Computed values

crystal & symmetry & case & method & remark & result & experiment \\
\hline
Tl3AgH4 & Imm2, #44 & - & DFT-HSE06 & - & median optical transition energy 3.696 eV & - \\
La4AlInO & I4mm, #107 & - & vdW-DF-cx & doubtful: it includes the strain energy of another functional's geometry & enthalpy of formation -1.05 eV per atom & - \\
TaPd5Al4 & P4/mmm & (101) surface, 8.7 Å film & DFT-HSE06 & - & calculated band gap 0.00 eV & - \\
ε-iron monosilicide & - & Sn_{Fe} center, 1 in every 16 substituted & r2SCAN+rVV10 & doubtful: the cell isn't fully relaxed & ΔE_sub 3.65 eV & - \\
Sc2ZrN3 & P-3m1 & (10-10) surface, 8.3 Å film & DFT-r2SCAN & - & mean nearest-neighbour distance 2.113 Å; separation of the film's two opposite outermost atomic planes 6.936 Å; shortest interatomic distance 2.010 Å & - \\
O'3-NaNiO2 & C2/m & (100) surface, 5.0 Å film & DFT-PBEsol & - & max. atomic spin moment ms 0.617 Bohr magnetons & - \\
(101)-oriented BaSc4Al5 surface & P4/mmm, #123 & slab thickness = 13.6 Å & DFT-r2SCAN & - & DOS within ~0.2 eV of EF 0.628 states/eV per atom & - \\
hafnium(IV) nitride & C2/m, #12 & - & r2SCAN+rVV10 & - & cell volume per atom 13.0 Å^3/atom & Hf3N4 (I-43d): volume = 10.75 Å³/atom (diffraction) \\